{"formula": "Sc3Ga2N5", "sg": "C2/m, #12", "xc": "PBEsol", "mean distance between the gallium site and the 6 closest atoms [Å]": 2.167}
{"formula": "Y3Zn2CdIn6", "sg": "C2/m, #12", "case": "+2% uniaxial strain along [010], other dimensions held", "xc": "r2SCAN+D3(BJ)-ATM", "calculated energy gap [eV]": 0.00}
{"formula": "CaZr2Co2", "sg": "I4/mmm, #139", "xc": "PBEsol", "mean atomic volume [Å³ per atom]": 19.3}
{"formula": "wolframite-type MgWO4", "xc": "HSE06", "a-axis lattice constant [Å]": 4.691, "b lattice parameter [Å]": 5.685, "lattice parameter c [Å]": 4.918, "density ρ [g/cm3]": 6.892, "avg. NN distance r_NN [Å]": 1.865, "interaxial angle β in the conventional cell [degrees]": 90.67, "observed": "a = 4.689, b = 5.675, c = 4.928 Å (wolframite, powder x-ray diffraction, on the paper's own axes), density = 6.89 g/cm³"}
{"formula": "GdGa3O6", "sg": "R3, #146", "case": "+2.4% uniaxial strain along [0001], other dimensions held", "xc": "RS-DDH", "calculated energy gap [eV]": 4.71}
{"formula": "FePtNi10", "sg": "C2/m", "xc": "r2SCAN+rVV10", "magnetization M [Bohr magnetons per atom]": 0.91}
{"formula": "Ti2NiAg", "sg": "P4/mmm, #123", "case": "on the lattice of Sc2NiAg", "xc": "WC", "magnetization M [Bohr magnetons per atom]": 0.39}
{"formula": "YPd", "sg": "Cmcm, #63", "case": "-1.2% uniaxial strain along [010]", "xc": "MACE-MPA-0 (machine-learned potential)", "mean atomic volume [Å³ per atom]": 22.8}